Simulation summary

Q: What does GGA-PBEsol give for rhombohedral Mg3InGaO6 (R3m, rhombohedral) (uniaxial [0001] strain of -3%)?
A: The unit-cell edge length a is 3.358 Å, the length of lattice vector c is 39.42 Å, the calculated density is 4.575 g/cc, the mean nearest-neighbour (NN) spacing is 1.950 Å, the shortest O–neighbor distance in the first coordination shell is 1.893 Å and the longest O–X distance (X = first-shell neighbor) is 2.191 Å.

Q: What does r²SCAN give for Sc3Al2InN6 (Pmm2)?
A: The ΔHf is -1.47 eV per atom.

Q: What does GGA-PBE give for anatase-type ZrO2?
A: The atomic volume is 14.6 Å3/atom.
In experiments on ZrO2 (P21/c), the volume is 11.70 Å³/atom (diffraction).

Task: estimate the HSE06@PBE result for tetragonal BaFCl (P4/nmm, tetragonal) (using the SrFCl cell parameters).
Answer: theoretical direct band gap 6.483 eV

Q: What does PET-MAD-S 1.6 (machine-learned potential) give for tetragonal Ta3WMo4N4 (P4mm, tetragonal)?
A: The C44 is 127.6 GPa.

Task: estimate the r²SCAN result for hexagonal NbSiC2 (P63mc, hexagonal).
Answer: ΔHf 0.03 eV per atom

Q: What does r²SCAN give for cubic Ni3Sb (Pm-3m, cubic)?
A: The density of states N(E) averaged over approximately EF ± 0.2 eV is 0.843 states/eV per atom and the Fermi velocity averaged over the Fermi surface is 2.791 10⁵ m/s.

Task: estimate the GGA-PBE result for GdCu5 (P6/mmm) (+1% biaxial strain in the (0001) plane).
Answer: density of states at the Fermi level 0.646 states/eV per atom and DOS spin polarization near EF 7.95 %

Task: estimate the PET-MAD-S 1.6 (machine-learned potential) result for rhombohedral InAlO3 (R32, rhombohedral) (biaxial ε∥ = +1%, (10-10) plane).
Answer: atomic volume 10.7 Å3/atom

Q: What does LDA give for tetragonal In2GaAs3 (I-4m2, tetragonal) (remark: doubtful)?
A: The shear modulus (VRH average) is 30.86 GPa, the polycrystalline Young's modulus (Hill) is 79.71 GPa, the C11 is 108.6 GPa, the C12 is 32.28 GPa, the C13 is 49.49 GPa and the C33 is 93.32 GPa.

Task: estimate the GGA-PBE result for ZrSiC2 (Cm).
Answer: theoretical direct band gap 0.343 eV

Q: What does LDA give for GaSb (remark: doubtful: so small a gap may close between the k-points)?
A: The theoretical band gap is 0.04 eV.
In the lab, it shows a band gap of 0.73 eV (zincblende, 300 K).

Q: What does WC give for AlIn3Sb4 (P-43m) (remark: doubtful: the gap is so narrow that the bands may be crossed or inverted)?
A: The theoretical direct band gap is 0.066 eV.

Task: estimate the GGA-PBE result for tetragonal Cd2SeTe (P-4m2, tetragonal).
Answer: CBM effective mass 0.04 m_0

Q: What does GGA-PBE give for orthorhombic MgPd3 (Cmmm, orthorhombic)?
A: The longest Mg–X distance (X = first-shell neighbor) is 2.948 Å.

Q: What does GGA-PBE give for CuAu-ordered GaAlN2 (biaxial ε∥ = -2%, (001) plane)?
A: The frequency of the lowest Γ-point optical mode (negative values denote imaginary frequencies) is 244.4 cm^-1.

Q: What does rev-vdW-DF2 give for trigonal TiMo3S5Te3 (P3m1, trigonal)?
A: The ΔHf is -0.74 eV per atom.

Q: What does GGA-PBEsol give for tetragonal Li2PdH4 (I4/mmm, tetragonal)?
A: The CBM effective mass is 0.33 m_0.

Q: What does rSCAN give for Ga4PAs2Sb (Cm) (remark: doubtful: it includes the strain energy of another functional's geometry)?
A: The ΔHf is -0.38 eV per atom.

Task: estimate the r²SCAN result for trigonal LaMn2SbBi (P3m1, trigonal).
Answer: density of states N(E) averaged over approximately EF ± 0.2 eV 0.476 states/eV per atom, DOS spin polarization near EF -0.42 % and highest spin moment of any atom 3.958 μ_B

Task: estimate the PET-MAD-S 1.6 (machine-learned potential) result for orthorhombic BiGaS2Te (Imm2, orthorhombic).
Answer: frequency of the lowest Γ-point optical mode (negative values denote imaginary frequencies) 20.58 cm^-1

Q: What does GGA-PBE give for rhombohedral MgGeN2 (R-3m, rhombohedral) (ε = +1.6% along [0001], all other strain components zero)?
A: The static εr is 25.6.

Q: What does GGA-PBEsol give for In6MoO12 (R-3)?
A: The CBM effective mass is 0.26 m_0.

Q: What does GGA-PBE give for trigonal YSc2N3 (P-3m1, trigonal) (remark: doubtful)?
A: The shear modulus (VRH average) is 134.3 GPa, the polycrystalline Young's modulus (Hill) is 322.8 GPa, the C11 is 361.2 GPa, the C12 is 93.44 GPa, the C13 is 85.10 GPa and the C33 is 375.5 GPa.

Task: estimate the GGA-PBE result for orthorhombic W2PtNi (Pmmm, orthorhombic).
Answer: density of states N(E) averaged over approximately EF ± 0.2 eV 0.745 states/eV per atom, Fermi velocity averaged over the Fermi surface 3.642 10⁵ m/s, shear modulus (VRH average) 97.11 GPa, polycrystalline Young's modulus (Hill) 260.7 GPa, unscreened plasma energy averaged over polarisation directions 5.052 eV and direction-averaged ρλ 9.569 10⁻¹⁶ Ω m²

Task: estimate the EAM (force field) result for orthorhombic TaW6 (Fmmm, orthorhombic) (biaxial ε∥ = +1%, (010) plane).
Answer: energy difference ΔE with respect to the unstrained lattice 5.055 meV/atom and average in-plane stress (σxx + σyy)/2 (tensile > 0) 4.930 GPa

Task: estimate the GGA-PBE result for LiCNi3 (Pm-3m) (on the lattice of MgCNi3).
Answer: net spin moment 0.14 μB/atom

Task: estimate the GGA-PBE result for W2Nb (Fmmm).
Answer: calculated density 15.29 g/cc, mean nearest-neighbour (NN) spacing 2.750 Å, unit-cell edge length a 3.209 Å, cell parameter along the b axis 4.551 Å, length of lattice vector c 13.70 Å and average of the 8 shortest interatomic distances from the Nb site 2.802 Å

Q: What does PBE+D3(BJ) give for Sn2S2SeTe (P3m1) (+1% biaxial strain in the (0001) plane)?
A: The density of states N(E) averaged over approximately EF ± 0.2 eV is 0.232 states/eV per atom, the energy difference ΔE with respect to the unstrained lattice is 1.500 meV/atom and the average in-plane stress (σxx + σyy)/2 (tensile > 0) is 1.020 GPa.

Q: What does SevenNet-0 (machine-learned potential) give for monoclinic InAl3O6 (Cm, monoclinic) (biaxial ε∥ = +0.5%, (001) plane)?
A: The atomic volume is 11.0 Å3/atom.

Task: estimate the LDA result for hexagonal Ti2Nb3N5 (P-6m2, hexagonal).
Answer: atomic volume 10.0 Å3/atom

Q: What does GGA-PBE give for monoclinic Na2H2NI (Pm, monoclinic)?
A: The atomic volume is 17.6 Å3/atom.